Calculated properties

Calculations on SnGe<sub>6</sub>S<sub>3</sub>Te<sub>4</sub> in #8 with HSE yield a calculated largest gap near E<sub>F</sub> of 0.464 eV and a calculated energy gap between occupied and unoccupied states of 0.464 eV.
As measured, undoped CuGaTe2 (chalcopyrite, I-42d) has a band gap of 1.24 eV (direct). Calculations on Sn substituting for Cu in chalcopyrite CuGaTe2 in I-42d (1 in 8) with HSE yield a calculated largest gap near E<sub>F</sub> of 0.622 eV and a calculated energy gap between occupied and unoccupied states of 0.000 eV.
With mTASK, we obtain for substitutional indium on the gallium site (In<sub>Ga</sub>) in Al<sub>4</sub>Ga<sub>2</sub>P<sub>3</sub>Sb<sub>3</sub> in #115 (with 25% indium) a calculated largest gap near E<sub>F</sub> of 1.401 eV and a calculated energy gap between occupied and unoccupied states of 1.401 eV.
With HSE, we obtain for CaB2H8 in P42/m a calculated largest gap near E<sub>F</sub> of 6.577 eV and a calculated energy gap between occupied and unoccupied states of 6.577 eV.
With HSE, we obtain for a neutral H vacancy (next to 6 H and 3 Lu) in LuH3 in P-3c1 (24-atom cell) (remark: doubtful: the moment doesn't fit the electron count, so bands are partly filled on this k-mesh) a calculated largest gap near E<sub>F</sub> of 0.278 eV, a calculated energy gap between occupied and unoccupied states of 0.000 eV, a total magnetic moment per cell of 0.750 μB and a max. atomic spin moment m<sub>s</sub> of 0.043 μB.
Calculations on a neutral zinc vacancy defect (Vac<sub>Zn</sub>) (site 4 of 6) in Zn<sub>6</sub>MgO<sub>7</sub> in #8 (cell size N<sub>atoms</sub> = 28) with HSE yield a calculated largest gap near E<sub>F</sub> of 1.482 eV, a calculated energy gap between occupied and unoccupied states of 0.208 eV, a total magnetic moment per cell of 2 μB and a max. atomic spin moment m<sub>s</sub> of 0.444 μB.
Calculations on substitutional chlorine on the bromine site (Cl<sub>Br</sub>) in CoK<sub>2</sub>F<sub>2</sub>Br<sub>2</sub> in #12 (with 12.5% chlorine) with LDA+U yield a calculated largest gap near E<sub>F</sub> of 2.232 eV and a calculated energy gap between occupied and unoccupied states of 2.232 eV.
With HSE, we obtain for substitutional manganese on the mercury site (Mn<sub>Hg</sub>) in wurtz-stannite HgCu<sub>2</sub>SiS<sub>4</sub> (site fraction 1/4) a calculated largest gap near E<sub>F</sub> of 1.845 eV, a calculated energy gap between occupied and unoccupied states of 1.845 eV, a total magnetic moment per cell of 5 μB and a max. atomic spin moment m<sub>s</sub> of 4.484 μB.
Calculations on Cl substituting for F in Rb2ScAgF6 in I4/mmm (1 in 18) with HSE12s yield a calculated largest gap near E<sub>F</sub> of 5.013 eV and a calculated energy gap between occupied and unoccupied states of 5.013 eV.
In experiments on undoped Al0.25Ga0.25In0.5P (alloy, F-43m), the band gap is 2.25 eV (disordered alloy, at direct-indirect crossover composition). Calculations on Va_P^{0} (next to 1 Al, 2 Ga and 1 In) in In2GaAlP4 in Pc (32 atoms per supercell) with revM06 (remark: doubtful) yield a calculated largest gap near E<sub>F</sub> of 1.608 eV.
When undoped HfS2 (1T octahedral layered, P-3m1) is measured, the band gap is 1.96 eV. Calculations on substitutional cobalt on the hafnium site (Co<sub>Hf</sub>) in 1T-hafnium(IV) sulfide (site fraction 1/9) with r²SCAN yield a calculated largest gap near E<sub>F</sub> of 1.270 eV and a calculated energy gap between occupied and unoccupied states of 0.000 eV.
Calculations on Sc2InAl2N5 in I4mm with HLE17 yield a calculated largest gap near E<sub>F</sub> of 1.153 eV and a calculated energy gap between occupied and unoccupied states of 1.153 eV.
Calculations on substitutional sulfur on the oxygen site (S<sub>O</sub>) (site 1 of 2) in Zn<sub>2</sub>CaTeO<sub>6</sub> in #146 (site fraction 1/24) with GGA-PBEsol (remark: doubtful: the cell isn't fully relaxed) yield a calculated largest gap near E<sub>F</sub> of 1.639 eV and a calculated energy gap between occupied and unoccupied states of 1.639 eV.
With DSH, we obtain for Ga<sub>7</sub>InP<sub>5</sub>As<sub>3</sub> in #6 a calculated largest gap near E<sub>F</sub> of 1.928 eV and a calculated energy gap between occupied and unoccupied states of 1.928 eV.
With HSE, we obtain for substitutional silicon on the boron site (Si<sub>B</sub>) in LiTCB in #215 (site fraction 1/4) a calculated largest gap near E<sub>F</sub> of 6.421 eV, a calculated energy gap between occupied and unoccupied states of 0.308 eV, a total magnetic moment per cell of 1 μB and a max. atomic spin moment m<sub>s</sub> of 0.074 μB.
With optPBE-vdW, we obtain for In substituting for Zn in MnZnTi2O6 in R3 (1 in 4) a calculated largest gap near E<sub>F</sub> of 1.010 eV and a calculated energy gap between occupied and unoccupied states of 0.000 eV.
Calculations on RbKAuSb in Amm2 with BLYP yield a calculated largest gap near E<sub>F</sub> of 1.041 eV and a calculated energy gap between occupied and unoccupied states of 1.041 eV.
Experimentally, Ge0.6Si0.4 (alloy, amorphous) has an optical gap of 1.41 eV (film, hydrogenated alloy). Calculations on substitutional tin on the silicon site (Sn<sub>Si</sub>) (site 2 of 4) in ordered Ge<sub>0.6</sub>Si<sub>0.4</sub> in #44 (site fraction 1/20) with HSE yield a calculated largest gap near E<sub>F</sub> of 0.870 eV and a calculated energy gap between occupied and unoccupied states of 0.870 eV.
With evGW0@r2SCAN, we obtain for Ru<sub>2</sub>CaBa<sub>3</sub>O<sub>9</sub> in #194 (remark: not the ground state; doubtful: a missing or small moment may come from starting with too little spin, or none) a calculated largest gap near E<sub>F</sub> of 1.941 eV and a calculated energy gap between occupied and unoccupied states of 1.941 eV.
With DD-RSH-CAM, we obtain for Sb substituting for Se (site 4 of 5) in Sn4Ge4S3Se5 in Pm (1 in 10) a calculated largest gap near E<sub>F</sub> of 0.710 eV and a calculated energy gap between occupied and unoccupied states of 0.000 eV.
With HSE, we obtain for spinel ZnGa2O4 in Fd-3m a calculated largest gap near E<sub>F</sub> of 4.387 eV and a calculated energy gap between occupied and unoccupied states of 4.387 eV.
Calculations on a neutral Li vacancy (site 2 of 2) in Li3AlGa2O6 in C2/m (36-atom cell) with DFT-LDA yield a calculated largest gap near E<sub>F</sub> of 4.411 eV and a calculated energy gap between occupied and unoccupied states of 0.000 eV.
Calculations on substitutional indium on the mercury site (In<sub>Hg</sub>) (site 3 of 4) in ordered Mg<sub>0.2</sub>Hg<sub>0.8</sub>Te in #8 (site fraction 1/12) with HSE yield a calculated largest gap near E<sub>F</sub> of 0.204 eV and a calculated energy gap between occupied and unoccupied states of 0.000 eV.
With r2SCAN+D3(BJ)-ATM, we obtain for ordered Sc<sub>0.625</sub>In<sub>0.375</sub>N in #99 a calculated largest gap near E<sub>F</sub> of 0.564 eV and a calculated energy gap between occupied and unoccupied states of 0.564 eV.